First-principles data

| crystal | space group | system | theory | remark | result | expt. |
|---|---|---|---|---|---|---|
| At₂Cl₂Cs₂Pb | I4/mmm, #139 | -2% strain applied along the [110] axis | DFT-PBEsol | - | elastic strain energy 1.210 meV per atom; stress along the uniaxial loading direction (positive for tension) -0.448 GPa | - |
| As₂In₅N₃ | C2, #5 | - | DFT (r2SCAN) | - | formation energy -0.09 eV/atom | - |
| CMoN₅Ti₅ | P3m1, #156 | - | DFT (LDA) | - | near-Fermi-level density of states (DOS, window half-width ≈ 0.4 eV) 0.437 states/eV per atom | - |
| CaN₂Zr | R3̄m, #166 | external pressure of 8 GPa | DFT-PBEsol | without LO-TO splitting | ω_max(Γ) 631 cm⁻¹ | - |
| Ca₃S₄Sr | P4/mmm, #123 | +1.5% strain applied along the [110] axis | DFT-PBEsol | - | total (electronic + ionic) dielectric constant 12.7 | - |
| BaMg₃Se₄ | P6₃/mmc, #194 | - | DFT-PBEsol | doubtful | m_e* 0.65 m_0 | - |
| Ge₁₃Sn | I4̄m2, #119 | - | hybrid DFT (HSE06) | doubtful: it includes the strain energy of another functional's geometry | formation energy 0.02 eV/atom | - |
| CuSi₂ | P4/mmm, #123 | - | OFR2 | - | average volume per atom 13.9 Å^3/atom | - |
| TaMo2N3 | R32 | - | r²SCAN+SOC | - | near-Fermi-level density of states (DOS, window half-width ≈ 0.2 eV) 0.504 states/eV per atom | - |
| LiO | P4₂/mnm, #136 | - | DFT (r2SCAN) | - | computed energy gap 3.74 eV | LiO (P63/mmc): optical gap 3.0 eV (powder, 295 K, UV/Vis diffuse reflectance) |
| Cu₂GeMgTe₄ | I4̄2m, #121 | external pressure of 8 GPa | DFT (LDA) | - | average volume per atom 24.3 Å^3/atom | - |
| InAl3N3As | Pm | - | optB88-vdW | - | near-Fermi-level density of states (DOS, window half-width ≈ 0.2 eV) 0.065 states/eV per atom | - |
| Cu4Cd2SiGeS8 | Pm | - | hybrid DFT (HSE06) | without LO-TO splitting | ω_max(Γ) 518 cm⁻¹ | - |
| Cu₃Si | P4/mmm, #123 | - | MACE-MPA-0 (machine-learned potential) | - | average volume per atom 12.2 Å^3/atom | - |
| Ga₄InN₅ | I4̄, #82 | - | DFT (r2SCAN) | - | density 6.354 g/cm³; mean NN distance 1.968 angstrom; unit cell dimension a 7.256 angstrom; lattice parameter c 4.603 angstrom; average N-site bond length (4 nearest neighbors) 1.992 angstrom | - |
| Br₂I₂Sn | C2/c, #15 | external pressure of 1.5 GPa | r²SCAN+D3(BJ) | - | lowest optical phonon frequency at Γ (imaginary shown as negative) 25.38 cm⁻¹ | - |
| MnSe | R-3m | - | N12 | - | average volume per atom 17.8 Å^3/atom | MnSe (P63mc): volume 24.70 Å³/atom (diffraction) |
| Bi₂CsF₈Rb | C2, #5 | - | DFT-PBEsol | - | density 5.784 g/cm³; mean NN distance 2.397 angstrom; unit cell dimension a 15.18 angstrom; lattice parameter b 4.170 angstrom; lattice parameter c 7.241 angstrom; conventional unit cell angle β 99.08 ° | - |
| BaGaIrTi | F4̄3m, #216 | - | SevenNet-l3i5 (machine-learned potential) | - | lowest optical phonon frequency at Γ (imaginary shown as negative) 87.18 cm⁻¹ | - |
| rocksalt ClNa | - | - | DD-RSH-CAM | - | computed energy gap 8.76 eV | band gap 8.8 eV (cubic) |
| KHSe | R3m | - | MACE-MPA-0 (machine-learned potential) | - | arithmetic mean of the Voigt and Reuss shear moduli 6.44 GPa; Young's modulus E in the Hill approximation 17.20 GPa; elastic constant C11 29.71 GPa; elastic constant C12 14.36 GPa; elastic constant C13 11.02 GPa; elastic constant C33 25.58 GPa | - |
| Mo₄TaW₃ | Pmmm, #47 | (100) plane strained biaxially by +0.75% | EAM (force field) | - | average volume per atom 16.2 Å^3/atom | - |
| BN₄PSi | R3, #146 | (101̄0) plane strained biaxially by +4.5% | PBEsol+D3 | - | computed energy gap 3.55 eV | - |
| H₆RhY | R3̄m, #166 | - | PET-OMAD-S (machine-learned potential) | - | elastic constant C44 44.43 GPa; Poisson's ratio (Hill) 0.202; longitudinal wave speed c_L in a polycrystal 5.849 km/s; shear sound speed (polycrystalline) 3.576 km/s; elastic-constant Debye temperature T_D 590.8 K | - |
| B2PAs | P-4m2 | - | DFT-PBEsol | without LO-TO splitting | ω_max(Γ) 758 cm⁻¹ | - |
| GeSi₃V₃W | Pm, #6 | - | DFT-PBEsol | - | density 7.549 g/cm³; mean NN distance 2.508 angstrom; unit cell dimension a 4.715 angstrom; lattice parameter b 2.996 angstrom; lattice parameter c 7.685 angstrom; conventional unit cell angle β 90.10 ° | - |
| ScAu2AgGa2 | P-3m1 | on the lattice of YAu2AgGa2 | AM05 | - | near-Fermi-level density of states (DOS, window half-width ≈ 0.2 eV) 0.497 states/eV per atom | - |
| ScSn₄Y₂Zr | Cm, #8 | - | MS-B86bl | - | near-Fermi-level density of states (DOS, window half-width ≈ 0.4 eV) 0.497 states/eV per atom | - |
| In₂SSn | I4̄2d, #122 | (001) plane strained biaxially by -0.75% | PET-OMat-S (machine-learned potential) | - | average volume per atom 32.1 Å^3/atom | - |
| BaF₆Ti | Cmme, #67 | - | r²SCAN+D3(BJ) | doubtful | m_e* 7.39 m_0 | - |
| MnV₈W₃ | P4̄m2, #115 | - | DFT-PBEsol | - | average volume per atom 13.6 Å^3/atom | - |
| vacancy-ordered double perovskite Rb2WCl6 | Fm-3m | - | DFT (r2SCAN) | - | density 3.802 g/cm³; mean NN distance 2.630 angstrom; unit cell dimension a 9.971 angstrom; average W-site bond length (6 nearest neighbors) 2.374 angstrom | a = 10 Å (K2PtCl6 type, X-ray powder diffraction) |